tetragonal TaFeSb (space group I-4m2), biaxially strained by -0.5% in the ordered crystal's own (001) plane by WC => calculated widest band gap in the vicinity of the Fermi level 0.831 eV, calculated electronic gap between occupied and empty levels 0.831 eV [experiment: unstrained TaFeSb (F-43m): band gap = 0.53 eV (room-temperature FTIR reflectance)]
4H-PbI2 (space group P63mc), Bi substituting for Pb (Bi_Pb), 1 out of 8 by HSE06 (remark: doubtful: the moment doesn't fit the electron count, so bands are partly filled on this k-mesh) => calculated widest band gap in the vicinity of the Fermi level 2.230 eV, calculated electronic gap between occupied and empty levels 0.000 eV, total magnetic moment per cell 0.500 μB, maximum spin magnetic moment on a single atom 0.183 μB [experiment: PbI2 (P63mc): optical gap = 2.55 eV (nanostructure, 4 nm, 4 K, exciton photoluminescence peak wavelength)]
Sb2Se2Te, neutral Se-on-Te antisite (Se_Te) in a sheet, 35-atom supercell by PBE => calculated widest band gap in the vicinity of the Fermi level 0.671 eV, calculated electronic gap between occupied and empty levels 0.671 eV
rhombohedral SnBiSbTe4 (space group R3m), neutral Sb vacancy (V_Sb), 28-atom supercell by rev-vdW-DF2 => calculated widest band gap in the vicinity of the Fermi level 0.428 eV, calculated electronic gap between occupied and empty levels 0.000 eV
3C-SiC, neutral C-on-Si antisite (C_Si), 54-atom supercell by HSE06@PBE => calculated widest band gap in the vicinity of the Fermi level 2.273 eV, calculated electronic gap between occupied and empty levels 2.273 eV [experiment: undoped SiC (3C, F-43m): band gap = 2.36 eV (300 K)]
orthorhombic Ta2O5 (space group Cmmm), neutral Ta vacancy (V_Ta), 28-atom supercell by LDA (remark: doubtful: the moment doesn't fit the electron count, so bands are partly filled on this k-mesh) => calculated widest band gap in the vicinity of the Fermi level 1.258 eV, calculated electronic gap between occupied and empty levels 0.000 eV [experiment: undoped Ta2O5 (phase not stated): band gap = 4.1 eV (approximate value)]
Mg2HfSiO6 (space group R3), Sb substituting for Hf, 1 in 4 by PBE0@PBE => calculated widest band gap in the vicinity of the Fermi level 3.006 eV, calculated electronic gap between occupied and empty levels 2.017 eV, total magnetic moment per cell 1 μB, maximum spin magnetic moment on a single atom 0.222 μB
rhombohedral CrF3 (space group R-3c), neutral F vacancy (V_F), 32-atom supercell by r2SCAN0 => calculated widest band gap in the vicinity of the Fermi level 2.202 eV, calculated electronic gap between occupied and empty levels 1.615 eV, total magnetic moment per cell 25 μB, maximum spin magnetic moment on a single atom 2.689 μB
GaAlN2 (space group C222), neutral Al vacancy, under -1.5% of biaxial strain in the (110) plane ({100} on the underlying cubic axes), 32-atom cell by HSE06@PBE => calculated widest band gap in the vicinity of the Fermi level 2.111 eV, calculated electronic gap between occupied and empty levels 1.040 eV, total magnetic moment per cell 3 μB, maximum spin magnetic moment on a single atom 0.226 μB
orthorhombic Ga2AlN3 (space group Cmc21), neutral N vacancy (V_N) (site 2 of 3), 24-atom supercell by HSE06 => calculated widest band gap in the vicinity of the Fermi level 2.202 eV, calculated electronic gap between occupied and empty levels 0.000 eV [experiment: Ga2AlN3 (alloy, P63mc): band gap = 4.09 eV (film, photoluminescence peak)]
rhombohedral GaAlO3 (space group R3c) by r²SCAN => calculated widest band gap in the vicinity of the Fermi level 4.330 eV, calculated electronic gap between occupied and empty levels 4.330 eV [experiment: GaAlO3 (alloy, R-3c): band gap = 6.45 eV (film, XPS energy-loss onset)]
tetragonal SnGeSi14 (space group P-42m) by PW91 => calculated widest band gap in the vicinity of the Fermi level 0.314 eV, calculated electronic gap between occupied and empty levels 0.314 eV
orthorhombic Al5P2As3 (space group Imm2), neutral As vacancy (V_As) (site 2 of 2), 30-atom supercell by PBE0 (remark: doubtful) => calculated widest band gap in the vicinity of the Fermi level 1.154 eV, total magnetic moment per cell 1 μB
orthorhombic BaSi6N8 (space group Imm2) by LAK => calculated widest band gap in the vicinity of the Fermi level 4.077 eV, calculated electronic gap between occupied and empty levels 4.077 eV
rhombohedral GeSi4C5 (space group R3m), neutral Si-on-C antisite (Si_C) (site 3 of 5), 40-atom supercell by PBE0@PBE => calculated widest band gap in the vicinity of the Fermi level 1.514 eV, calculated electronic gap between occupied and empty levels 1.514 eV
orthorhombic Te6O11Br2 (space group Cmcm), neutral O interstitial (O_i), 38-atom supercell by r2SCAN+D3(BJ) (remark: doubtful) => calculated widest band gap in the vicinity of the Fermi level 1.625 eV
trigonal InGa3TeSe3 (space group P3m1) by HSE06 => calculated widest band gap in the vicinity of the Fermi level 0.584 eV, calculated electronic gap between occupied and empty levels 0.584 eV
orthorhombic CdSeO3 (space group Pnma), N substituting for O (N_O) (1-fold site), dopant: N, 8.33% by PBE+D3 => calculated widest band gap in the vicinity of the Fermi level 2.284 eV, calculated electronic gap between occupied and empty levels 0.573 eV
rhombohedral YAlO3 (space group R3) by r²SCAN => calculated widest band gap in the vicinity of the Fermi level 4.786 eV, calculated electronic gap between occupied and empty levels 4.786 eV
InGa6YN8 (space group P-42m) by LDA => calculated widest band gap in the vicinity of the Fermi level 1.120 eV, calculated electronic gap between occupied and empty levels 1.120 eV
tetragonal SrCu2O2 (space group I41/amd), N substituting for O (N_O), dopant: N, 25% by PBEsol+D3(BJ) (remark: doubtful: the moment doesn't fit the electron count, so bands are partly filled on this k-mesh) => calculated widest band gap in the vicinity of the Fermi level 1.204 eV, calculated electronic gap between occupied and empty levels 0.000 eV [experiment: undoped SrCu2O2 (tetragonal, I41/amd): band gap = 3.3 eV (direct)]
monoclinic SnGe2SiO8 (space group P2), neutral O vacancy (V_O) (site 4 of 4), 24-atom supercell by PBE0 => calculated widest band gap in the vicinity of the Fermi level 3.609 eV, calculated electronic gap between occupied and empty levels 3.609 eV
β-Mn2V2O7 (space group C2/m), In substituting for Mn (In_Mn), 1 out of 6 by PBE+U (remark: not the ground state) => calculated widest band gap in the vicinity of the Fermi level 0.633 eV, calculated electronic gap between occupied and empty levels 0.000 eV [experiment: undoped Mn2V2O7 (beta, monoclinic thortveitite-like, C2/m): band gap = 1.75 eV (powder, UV-vis diffuse reflectance)]
rhombohedral NaLiNb2O6 (space group R3), W substituting for Nb (W_Nb) (3-fold site), 1 out of 8 by HSE06@PBE => calculated widest band gap in the vicinity of the Fermi level 4.395 eV, calculated electronic gap between occupied and empty levels 1.353 eV, total magnetic moment per cell 1 μB, maximum spin magnetic moment on a single atom 0.506 μB
monoclinic Ga5Al2P2As5 (space group Cm) by revPBE+D3(BJ) => calculated widest band gap in the vicinity of the Fermi level 0.789 eV, calculated electronic gap between occupied and empty levels 0.789 eV
rhombohedral Sc2In2GaN5 (space group R3m), neutral In vacancy (V_In) (site 2 of 2), 30-atom supercell by optB88-vdW (remark: doubtful: the moment doesn't fit the electron count, so bands are partly filled on this k-mesh) => calculated widest band gap in the vicinity of the Fermi level 1.342 eV, calculated electronic gap between occupied and empty levels 0.000 eV
tetragonal HfZrSi2S2 (space group P4mm), Sn substituting for Zr (Sn_Zr), 1 out of 4 by rSCAN => calculated widest band gap in the vicinity of the Fermi level 0.300 eV, calculated electronic gap between occupied and empty levels 0.000 eV
tetragonal LiF (space group I4/mmm), ε_biaxial = +0.5%, strain plane (001) by WC => calculated widest band gap in the vicinity of the Fermi level 8.675 eV, calculated electronic gap between occupied and empty levels 8.675 eV [experiment: unstrained LiF (Fm-3m): band gap = 14.0 eV]
cubic Y3Au3Sb4 (space group I-43d) by HSEsol => calculated widest band gap in the vicinity of the Fermi level 1.124 eV, calculated electronic gap between occupied and empty levels 1.124 eV
triclinic InAl5P6 (space group P1) by HSE06@PBE => calculated widest band gap in the vicinity of the Fermi level 2.465 eV, calculated electronic gap between occupied and empty levels 2.465 eV
CoIrCl6, sheet by WC => calculated widest band gap in the vicinity of the Fermi level 0.978 eV, calculated electronic gap between occupied and empty levels 0.978 eV
trigonal InGa2N3 (space group P3m1), Ge substituting for In (Ge_In) (site 2 of 2), 1 out of 6 by optB88-vdW => calculated widest band gap in the vicinity of the Fermi level 0.349 eV, calculated electronic gap between occupied and empty levels 0.000 eV